NbCo2Sn (Fm-3m) by MACE-MPA-0 (machine-learned potential) => volume per atom 14.5 Å3/atom; vs measured: volume = 14.56 Å³/atom (diffraction)
Ge4SSe2Te (P2/m) by M06-SX => theoretical minimum direct band gap 0.194 eV
L12 Fe3Pt (Pm-3m) by AM05 => enthalpy of formation -0.04 eV/atom
wolframite-type indium vanadate by AM05 => theoretical band gap 1.66 eV
HgGa2PbBr4 (C2/m) by DFT (PBEsol) => hole eff. mass (directional harmonic avg.) 0.361 m_0, G_Hill 8.03 GPa, Young's modulus (Voigt–Reuss–Hill average) 21.44 GPa, polycrystalline Poisson's ratio ν (Hill average) 0.336, aggregate compressional wave velocity V_P 2.288 km/s
ZnNbF6 (P312) by rSCAN => electronic DOS in a window of about ±0.2 eV centered on the Fermi energy 1.546 states/eV per atom
nickel metasilicate (NiSiO3) (R-3), -1.5% uniaxial strain along [0001] by rigid-ion Morse (force field) => ΔE vs. the undeformed cell 2.278 meV/atom, uniaxial tensile stress (negative in compression) -5.343 GPa
YGaH6 (R-3m), +1% biaxial strain in the (0001) plane by hybrid DFT (HSE06) => theoretical band gap 0.00 eV
Li2Ga (Cmcm), -1% uniaxial strain along [010] by DFT (LDA) => volume per atom 14.2 Å3/atom; vs measured: unstrained Li2Ga (Cmcm): volume = 15.83 Å³/atom (diffraction)
V2MoO8 (Cmm2), -2.25% uniaxial strain along [010] by DFT (r2SCAN) => lowest zone-center optical phonon frequency (negative if imaginary) -185.9 cm-1, direction-averaged optical dielectric constant 5.432, long-wavelength index of refraction (isotropic average) 2.331
tantalum monoxide (TaO) (R-3m) by rev-vdW-DF2 => volume per atom 10.9 Å3/atom; vs measured: TaO (Fm-3m): volume = 10.81 Å³/atom (diffraction)
KHI2 (I4/mcm) by DFT (PBEsol) => static dielectric constant ε_0 8.9
MgHgO2 (R-3m) by PBEsol+D3(BJ) => lowest zone-center optical phonon frequency (negative if imaginary) 127.5 cm-1, direction-averaged optical dielectric constant 5.523, long-wavelength index of refraction (isotropic average) 2.350, birefringence (n_e − n_o) 0.291
BaSrCd2Zn2 (P-3m1) by DFT (PBEsol) => enthalpy of formation -0.23 eV/atom
NaAg3TiS4 (P-43m) by PET-OMat-S (machine-learned potential) => aggregate compressional wave velocity V_P 3.579 km/s, polycrystalline shear wave velocity 1.762 km/s, Θ_D (elastic) 202.4 K
SnGe5 (P3m1), at 4.5 GPa by DFT (LDA) => volume per atom 22.3 Å3/atom
niobium arsenide (NbAs) (I4_1md) by rev-vdW-DF2 => volume per atom 17.9 Å3/atom; vs measured: volume = 17.39 Å³/atom (diffraction)
Ti2Co3NiAl6 (I4mm), at 1.5 GPa by PET-OMAD-S (machine-learned potential) (remark: without LO-TO splitting) => maximum zone-center phonon frequency (no LO-TO splitting) 386 cm-1
Zr3S2Se4 (R3), +2% uniaxial strain along [0001] by HSE06+D3 => theoretical minimum direct band gap 1.891 eV, ΔE vs. the undeformed cell 0.471 meV/atom, uniaxial tensile stress (negative in compression) 0.378 GPa
HgCdC4N4S4 (I-4), -3% uniaxial strain along [100] by DFT (r2SCAN) (remark: without LO-TO splitting) => maximum zone-center phonon frequency (no LO-TO splitting) 2205 cm-1; vs measured: unstrained HgCdC4N4S4 (I-4): highest zone-centre phonon = 2120 cm⁻¹ (FTIR absorption)
RbK2LaI6 (R3) by DFT (PBEsol) => lowest zone-center optical phonon frequency (negative if imaginary) 22.35 cm-1, direction-averaged optical dielectric constant 3.143, long-wavelength index of refraction (isotropic average) 1.773, birefringence (n_e − n_o) 0.010
Lu2SiSe (R-3m) by DFT (PBEsol) => electronic DOS in a window of about ±0.2 eV centered on the Fermi energy 0.251 states/eV per atom, mean Fermi speed 5.139 10⁵ m/s, G_Hill 45.54 GPa, Young's modulus (Voigt–Reuss–Hill average) 113.5 GPa, elastic modulus C11 123.7 GPa, elastic modulus C12 43.77 GPa
TiFeO3 (Amm2) by LAK => electronic DOS in a window of about ±0.2 eV centered on the Fermi energy 0.330 states/eV per atom, spin polarisation in the vicinity of the Fermi level -97.68 %, maximum site-projected spin moment 3.731 μB; vs measured: TiFeO3 (R-3): ordered moment = 4 μB (for Fe, approximate, neutron diffraction)
Mg2SbH (P4/nmm) by DFT (PBEsol) => volume per atom 17.6 Å3/atom